Computed values

CaGa (Cmcm)
functional: r2SCAN+rVV10
volume: 25.4 A^3/atom

YZr4O9 (P1)
functional: r2SCAN meta-GGA
volume: 12.3 A^3/atom

Ni$_{6}$Gd$_{3}$Si$_{2}$ (Im$\bar{3}$m)
functional: r2SCAN meta-GGA
volume: 15.3 A^3/atom

AlZnAsS (Pmn2$_{1}$)
functional: r2SCANh
volume: 21.1 A^3/atom

TaHfAs (Pnma)
functional: r2SCAN meta-GGA
volume: 17.8 A^3/atom

Fe$_{2}$Mn (Cmcm)
functional: r2SCAN meta-GGA
volume: 13.1 A^3/atom

Zn$_{2}$Sr$_{2}$As$_{3}$ (C2/m)
functional: r2SCAN meta-GGA
volume: 24.0 A^3/atom
experimental value: volume = 23.86 Å³/atom (173 K, diffraction)

hollandite Ir$_{4}$KO$_{8}$ (I4/m)
functional: r2SCAN meta-GGA
volume: 12.2 A^3/atom
experimental value: volume = 12.23 Å³/atom (110 K, diffraction)

TiSBr (Pmmn)
functional: r2SCAN+D4
volume: 22.2 A^3/atom

InTe (R3m)
functional: HSE06+D3
volume: 33.9 A^3/atom
experimental value: InTe (Fm-3m): volume = 29.22 Å³/atom (diffraction)

Rh$_{6}$FeMg$_{5}$ (Immm)
functional: r2SCAN meta-GGA
volume: 14.4 A^3/atom

La$_{4}$PbSe$_{3}$ (I4/mmm)
functional: r2SCAN meta-GGA
volume: 30.7 A^3/atom

AuK$_{2}$Sb (Cmcm)
functional: r2SCAN meta-GGA
volume: 34.0 A^3/atom

Mg$_{2}$OS (Pmmn)
functional: HSE06 hybrid DFT
volume: 13.8 A^3/atom

SnCrCuS$_{4}$ (P4$_{1}$22)
functional: r2SCAN meta-GGA
volume: 18.9 A^3/atom

PdBa$_{2}$ (Pnma)
functional: r2SCAN meta-GGA
volume: 38.0 A^3/atom

V8Ru (R-3)
functional: r2SCAN meta-GGA
volume: 13.2 A^3/atom

Gd2Ni2O5 (P4/mmm)
functional: r2SCAN+U
volume: 11.5 A^3/atom

GaInAg$_{2}$Se$_{4}$ (I$\bar{4}$)
functional: r2SCAN meta-GGA
volume: 26.4 A^3/atom

BiAgTe$_{2}$ (I$\bar{4}$2d)
functional: r2SCAN+rVV10
volume: 37.6 A^3/atom
experimental value: BiAgTe2 (P-3m1): volume = 29.89 Å³/atom (diffraction)

Ca3Al2O6 (I4/mmm)
functional: r2SCANh
volume: 11.4 A^3/atom
experimental value: Ca3Al2O6 (Pm-3m): volume = 13.43 Å³/atom (diffraction)

DySbTe$_{3}$ (R3m)
functional: HSE06+D3
volume: 30.9 A^3/atom

Zr$_{4}$AlN$_{3}$ (P6$_{3}$/mmc)
functional: GGA-PBEsol
volume: 13.9 A^3/atom

InSm3N (Pm-3m, No. 221)
functional: r2SCAN meta-GGA
volume: 24.1 A^3/atom
experimental value: volume = 23.64 Å³/atom (diffraction)

Au$_{2}$O$_{7}$Se$_{2}$ (Pba2)
functional: HSE06+D3
volume: 14.4 A^3/atom
experimental value: volume = 14.18 Å³/atom (diffraction)

Mo$_{3}$Fe$_{2}$O$_{12}$ (Pbcn)
functional: r2SCAN+U+rVV10
volume: 16.1 A^3/atom

huntite-type YGa$_{3}$B$_{4}$O$_{12}$
functional: r2SCAN meta-GGA
volume: 9.6 A^3/atom

MoTl$_{2}$O$_{4}$ (C2)
functional: r2SCANh
volume: 19.6 A^3/atom
experimental value: MoTl2O4 (P-3m1): volume = 19.68 Å³/atom (350 K, diffraction)

Al$_{4}$CdSb$_{4}$S (Cm)
functional: r2SCAN+rVV10
volume: 28.2 A^3/atom

Tm$_{6}$Ba$_{4}$O$_{13}$ (Iba2)
functional: r2SCAN meta-GGA
volume: 16.7 A^3/atom

ZnHg$_{2}$MgTe$_{4}$ (I$\bar{4}$)
functional: r2SCAN+rVV10
volume: 32.6 A^3/atom

Bi$_{2}$GeTe$_{4}$ (R$\bar{3}$m)
functional: r2SCAN+rVV10
volume: 32.5 A^3/atom
experimental value: volume = 29.61 Å³/atom (diffraction)